First-principles data

Within DFT (r2SCAN), Ga₂BP₃ (Cmc2₁, no. 36) (-1.5% [010] uniaxial strain) is found to have a softest optical mode frequency at q = 0 (negative if unstable) of 104.0 1/cm, an average ε_∞ of 9.732 and a static refractive index n(0) averaged over directions of 3.119. NbAl (Pnma) was studied in r2SCAN-L, where its ΔH_f equals -0.3 eV per atom. Within DFT (r2SCAN), ordered Sr₂.₅Ca₀.₅SnO (I4/mmm, no. 139) is found to have a ΔH_f of -1.7 eV per atom. intermetallic MgGaAl (I4mm, no. 107) was studied in HSE12s, where its cell volume per atom equals 18 Å³ per atom. NaCu₃SSe (P3m1, no. 156) was studied in DFT (LDA), where its effective mass of electrons equals 0.24 mₑ. When unstrained BaTiO3 (R3m) is measured, the volume is 12.85 Å³/atom (diffraction). Within DFT (r2SCAN), rhombohedral barium titanate (R3m, no. 160) (+2.25% [11-20] uniaxial strain) is found to have a cell volume per atom of 13 Å³ per atom. Within BEEF-vdW, InAl3N3As (P3m1) is found to have a ΔH_f of -0.5 eV per atom. Within DFT-PBEsol, C₂NbMo₃ (P-3m1, no. 164) is found to have a C33 of 479.8 GPa, a C44 of 133.5 GPa, a highest Γ-point phonon frequency of the simulation cell of 687.4 1/cm, an alloy formation enthalpy from the P-3m1 parent compounds CMo₂ and CNb₂ of -29.81 meV/atom, a ν_H of 0.264 and a polycrystalline P-wave velocity of 7.348 km/s. RuBr3 (C2/m) was studied in DFT (LDA), where its magnetic moment equals 0.2 μB per atom. cadmium lead sulfide (Cd₂PbS₃) (P6₃mc, no. 186) was studied in r2SCANh, where its calculated band-gap energy equals 2.3 eV. Within r2SCAN+D3(BJ), ordered Nb₀.₅Ta₀.₅ (Cmmm, no. 65) is found to have a N(E) within ~0.2 eV of E_F of 1.335 states/eV per atom, an average band velocity magnitude at E_F of 5.599 10⁵ m/s, a Drude ħω_p (rms average over x, y and z) of 8.827 eV and a ρ_0λ averaged over transport directions of 4.215 10⁻¹⁶ Ω m². intermetallic PtCuAl (Imm2, no. 44) was studied in DFT-PBEsol, where its ν_H equals 0.343, its polycrystalline P-wave velocity equals 4.834 km/s, its polycrystalline transverse sound velocity equals 2.363 km/s and its Θ_D (elastic) equals 333.0 K. Within PET-MAD-S 1.6 (machine-learned potential), GeSiS4 (I-4) is found to have a softest optical mode frequency at q = 0 (negative if unstable) of 111.0 1/cm. Within hybrid DFT (HSE06), intermetallic ZrCuAg₂ (I4/mmm, no. 139) is found to have a ΔH_f of 0.1 eV per atom. B1 lead telluride (+3.6% strain along the [111] axis, no transverse cell relaxation) was studied in DFT-PBEsol, where its energy difference ΔE with respect to the unstrained lattice equals 8.440 meV/atom and its stress along the uniaxial loading direction (positive for tension) equals 2.207 GPa. Within PET-OMAD-S (machine-learned potential), Ca3Sn2Cu2As4 (P-3m1) is found to have a ΔH_f of -0.7 eV per atom.